{"formula": "Cd3BeS4", "sg": "Pm", "xc": "r2SCANh", "calculated band gap [eV]": 2.61}
{"formula": "Ba2La2Th2O9", "sg": "C2/m", "xc": "HSE", "calculated band gap [eV]": 5.12}
{"formula": "AgScSeS", "sg": "R3m", "xc": "HSE", "calculated band gap [eV]": 1.98}
{"formula": "Ba2Sc2O5", "sg": "P4/nmm", "xc": "r²SCAN", "calculated band gap [eV]": 2.55}
{"formula": "Cs2PoO3", "sg": "P321", "xc": "HSE", "calculated band gap [eV]": 4.44}
{"formula": "Ba2PbTeO6", "sg": "R-3", "xc": "HSE", "calculated band gap [eV]": 3.06}
{"formula": "BaGe2", "sg": "P63mc", "xc": "HSE", "calculated band gap [eV]": 0.63, "experiment": "BaGe2 (orthorhombic, Pnma): band gap = 1.0 eV"}
{"formula": "Sc2NiAs2", "sg": "P63mc", "xc": "HSE", "calculated band gap [eV]": 0.00}
{"formula": "NaCuSe2", "sg": "I-4m2", "xc": "HSE", "calculated band gap [eV]": 0.00}
{"formula": "AsHBr2", "sg": "P21", "xc": "HSE", "calculated band gap [eV]": 3.58}
{"formula": "NaMnP", "sg": "P4/nmm", "xc": "HSE", "calculated band gap [eV]": 1.68}
{"formula": "Cs2LiYSb2", "sg": "P42/nmc", "xc": "HSE", "calculated band gap [eV]": 2.05}
{"formula": "cubic perovskite SrTaO3", "sg": "Pm-3m", "xc": "HSE", "calculated band gap [eV]": 0.00}
{"formula": "Ac2MgSb4", "sg": "P-4m2", "xc": "r2SCAN+rVV10", "calculated band gap [eV]": 0.00}
{"formula": "NaLiGeF6", "sg": "R3", "xc": "r2SCANh", "calculated band gap [eV]": 8.58}
{"formula": "GdFe4Be2Al6", "sg": "Immm", "xc": "r²SCAN", "calculated band gap [eV]": 0.00}
{"formula": "demicheleite-(Cl) (BiSCl)", "xc": "HSE", "calculated band gap [eV]": 2.59, "experiment": "band gap = 1.89 eV (experimental value quoted from Springer Materials)"}
{"formula": "β-Na2S2", "sg": "P63/mmc", "xc": "HSE", "calculated band gap [eV]": 2.34}
{"formula": "LiAsSe2", "sg": "Cc", "xc": "r²SCAN", "calculated band gap [eV]": 0.94, "experiment": "band gap = 1.11 eV (powder)"}
{"formula": "RbLiLu2O4", "sg": "R3m", "xc": "r²SCAN", "calculated band gap [eV]": 3.70}
{"formula": "Na3PbCr3O8", "sg": "R-3m", "xc": "r2SCAN+U", "calculated band gap [eV]": 1.60}
{"formula": "MgCN2", "sg": "P63/mmc", "xc": "r²SCAN", "calculated band gap [eV]": 4.18}
{"formula": "Sr2LuAsO6", "sg": "C2/m", "xc": "r²SCAN", "calculated band gap [eV]": 4.47}
{"formula": "Ca2CuZn2As3", "sg": "P63/mmc", "xc": "DD-r2SCANH with spin-orbit coupling", "calculated band gap [eV]": 0.69}